Computed values

compound	space group	case	method	volume [Å3/atom]	measured
GeS$_{2}$	Ibam	biaxially strained by +2.4% in the (001) plane	r2SCAN+D3(BJ)	27.1	unstrained GeS2 (I-42d): volume 22.88 Å³/atom (diffraction)